Calculated properties

Within LDA (VWN), defect chalcopyrite Al2CdTe4 (+3% isotropic strain within the (001) plane) is found to have a calculated smallest direct gap of 1.569 eV.
Within SevenNet-0 (machine-learned potential), Cu3Co [Cmmm] is found to have a formation energy of 0.1 eV per atom.
TaMnF6 [P4_2/mcm] was studied in PBE+U, where its net magnetic moment equals 0.5 μB per atom.
ordered Zr0.5Ti0.5Se2 [I-4m2] was studied in LDA, where its density of states within about 0.2 eV of the Fermi level equals 0.293 states/eV per atom.
Within PBE+D3(BJ), NaHg3O2 [Pmma] (remark: doubtful) is found to have a lattice constant b of 7.424 Å and a lattice constant c of 4.760 Å.
ordered Sr0.5Ca0.5HfO3 [P4/mmm] was studied in MACE-MPA-0 (machine-learned potential), where its volume equals 14 Å³ per atom.
zinc-blende boron nitride (+1% isotropic strain within the (001) plane) was studied in GGA-PBE, where its lowest optical phonon at the zone centre (negative if imaginary) equals 1003 cm⁻¹ and its mean electronic relative permittivity equals 4.624. Measurements on unstrained BN (F-43m) find an electronic permittivity of 4.5.
titanium orthosilicate [C2] (-1% isotropic strain within the (001) plane) was studied in rigid-ion Morse (force field), where its volume equals 19 Å³ per atom.
BeSiN2 [P-6m2] was studied in PET-OMat-S (machine-learned potential), where its elastic constant C11 equals -288.3 GPa, its elastic constant C12 equals 1080 GPa, its elastic constant C13 equals -29.08 GPa, its elastic constant C33 equals 184.9 GPa and its elastic constant C44 equals -2.88 GPa.
Within r²SCAN, AlPt [P4/mmm] is found to have a density of states within about 0.4 eV of the Fermi level of 0.319 states/eV per atom.
Within rev-vdW-DF2, lead sulfide [Cmcm] is found to have a formation energy of -0.6 eV per atom. In the lab, PbS (Fm-3m) shows a formation enthalpy of -100.4 kJ/mol (298 K).
2H-Si0.5Ge0.5 was studied in GGA-PBE, where its bulk modulus equals 74 GPa.
Cd3S2Se [P3m1] was studied in Stillinger-Weber (force field), where its volume equals 26 Å³ per atom.
Within GGA-PBEsol, Sc2GeSiO7 [Cm] is found to have a calculated smallest direct gap of 4.646 eV.
Au2Rh2CS [P4mm] was studied in rev-vdW-DF2, where its density of states within about 0.2 eV of the Fermi level equals 0.398 states/eV per atom.
Within MACE-MPA-0 (machine-learned potential), Lu2MoN2O2 [P-6m2] (remark: without LO-TO splitting) is found to have a highest zone-center phonon frequency of 574 cm⁻¹.